Calculated properties

| Formula | Symmetry | System | Theory | Result | experiment |
|---|---|---|---|---|---|
| PbSrCu$_2$Lu$_2$S$_6$ | Amm2, orthorhombic | - | HSE06 hybrid DFT | cell parameter a 10.05 Å; lattice parameter b 3.897 Å; lattice parameter c 12.98 Å; D$_{calc}$ 6.296 g cm⁻³; average nearest-neighbor distance ⟨d$_{NN}$⟩ 2.504 Å; shortest Sr–neighbor distance in the first coordination shell 2.973 Å | - |
| C4OS5 | Pc | at 2 GPa | HSE06+D3 | average electron effective mass 1.35 m_e | - |
| CuK$_5$As$_2$ | R-3m, rhombohedral | - | sX-LDA | calculated band gap 0.83 eV | - |
| zeta′-SnAu$_5$ | - | ε$_{biax}$ = -4.5% in the (11-20) plane | PET-MAD-S 1.6 (machine-learned potential) | atomic volume 18.4 Å³ per atom | unstrained SnAu5 (R32): volume 17.88 Å³/atom (diffraction) |
| ordered TiCuGe$_{0.5}$Si$_{0.5}$Sb | P-4m2, tetragonal | - | HSE06 hybrid DFT | elastic modulus C$_{33}$ 118.1 GPa; elastic modulus C$_{44}$ 60.62 GPa; Poisson's ratio (Hill) 0.281; aggregate compressional wave velocity V$_P$ 5.080 km s⁻¹; aggregate shear-wave velocity V$_S$ 2.805 km s⁻¹; θ$_D$ from elastic constants 363.1 K | - |
| Ca$_4$GeTe$_2$S$_3$ | C2, monoclinic | ε_[100] = -0.8%, uniaxial | SevenNet-l3i5 (machine-learned potential) | atomic volume 27.0 Å³ per atom | - |
| ordered Sc$_{0.6}$In$_{0.2}$Ga$_{0.2}$N | Imm2, orthorhombic | - | mBJ | m$_h$* (harmonic average over directions) 0.531 m_e | - |
| LuSbO$_4$ | P2$_1$/c, monoclinic | - | DFT (PBEsol) | atomic volume 12.1 Å³ per atom | - |